First-principles data

Within MACE-MPA-0+D3(BJ) (machine-learned potential), AlGa3As4 (space group P3m1, trigonal) (under uniaxial strain of -0.75% in the [0001] direction) (remark: without LO-TO splitting) is found to have a top zone-centre optical mode of 349 cm^-1.
Within DFT-r2SCAN, copper(II) selenide (space group P42/mmc, tetragonal) (remark: without LO-TO splitting) is found to have a top zone-centre optical mode of 245 cm^-1. Measurements on CuSe (hexagonal CuSe, P63/mmc) find a highest zone-centre phonon of 262 cm⁻¹ (powder, micro-Raman spectroscopy).
Within MACE-MPA-0 (machine-learned potential), Hf2MoN3 (space group I4/mmm) (remark: without LO-TO splitting) is found to have a top zone-centre optical mode of 473 cm^-1.
Within rigid-ion Morse (force field), α-lithium oxide (-1% biaxial strain parallel to (111)) (remark: without LO-TO splitting) is found to have a top zone-centre optical mode of 591 cm^-1. In experiments on unstrained Li2O (antifluorite, Fm-3m), the highest zone-centre phonon is 520 cm⁻¹ (powder, Raman spectroscopy).
Within DFT-PBEsol, ThSn3 (space group Pm-3m) (on the lattice of ThRh3) (remark: without LO-TO splitting) is found to have a top zone-centre optical mode of 296 cm^-1.
Within rVV10, PdZrS4 (space group P2/m, monoclinic) (under biaxial strain of +2.4% in the (100) plane, other dimensions fixed) (remark: without LO-TO splitting) is found to have a top zone-centre optical mode of 308 cm^-1.
NbTaLi2O6 (space group Pmm2, orthorhombic) was studied in SevenNet-l3i5 (machine-learned potential) (remark: without LO-TO splitting), where its top zone-centre optical mode equals 849 cm^-1.
P (space group Cmce) (+1% biaxial strain in the (010) plane, other dimensions held) was studied in PBE+D3(BJ) (remark: without LO-TO splitting), where its top zone-centre optical mode equals 454 cm^-1. As measured, unstrained P (orthorhombic A17 black phosphorus, Cmce) has a highest zone-centre phonon of 467 cm⁻¹ (Raman).
Within MACE-MPA-0 (machine-learned potential), ZnCdMg2O4 (space group P4mm, tetragonal) (+1.6% uniaxial deformation along [110], cell otherwise fixed) (remark: without LO-TO splitting) is found to have a top zone-centre optical mode of 528 cm^-1.
δ′-Al3Li (space group Pm-3m, cubic) ([001]–[110] shear strain: +2.25%) was studied in DFT-PBE (remark: without LO-TO splitting), where its top zone-centre optical mode equals 375 cm^-1.
Within DFT-PBE, Al3YN4 (space group Cmmm, orthorhombic) (-1.5% biaxial strain parallel to (001)) (remark: without LO-TO splitting) is found to have a top zone-centre optical mode of 749 cm^-1.
boron nitride (space group Fmm2, orthorhombic) was studied in GFN1-xTB (tight binding) (remark: without LO-TO splitting), where its top zone-centre optical mode equals 1255 cm^-1. In experiments on BN (hexagonal, AA' stacking, P63/mmc), the highest zone-centre phonon is 1366 cm⁻¹ (Raman spectroscopy).